DFT-PBEsol predicts that ordered AgGaSe0.5S0.5Te in P3m1 (m/n superlattice, m = 2, n = 2) has a mean atomic volume of 21.3 Å³/atom. DFT-r2SCAN predicts that CoNiAsP in P-3m1 (4 + 4 superlattice) has a mean atomic volume of 12.9 Å³/atom. PET-OMat-S (machine-learned potential) gives NiAs-type MoN in P6$_3$/mmc a mean atomic volume of 10.0 Å³/atom. As measured, MoN (P63mc) has a volume of 10.01 Å³/atom (diffraction). DFT-PBEsol predicts that PbCdSeS in R3m has a mean atomic volume of 24.5 Å³/atom. PET-MAD-S 1.6 (machine-learned potential) predicts that AuCuSn$_2$ in Pmma has a mean atomic volume of 20.9 Å³/atom. PET-MAD-S 1.6 (machine-learned potential) gives Zn$_2$SSe in Pmc2$_1$ a mean atomic volume of 21.2 Å³/atom. r2SCAN+D3(BJ) predicts that WSiGe in Cmmm (1/1 SL) has a mean atomic volume of 14.0 Å³/atom. CHGNet 0.3.0 (machine-learned potential) predicts that chalcopyrite ZnGeP2 in I-42d has a mean atomic volume of 20.5 Å³/atom. Experiment gives it a volume of 20.05 Å³/atom (diffraction).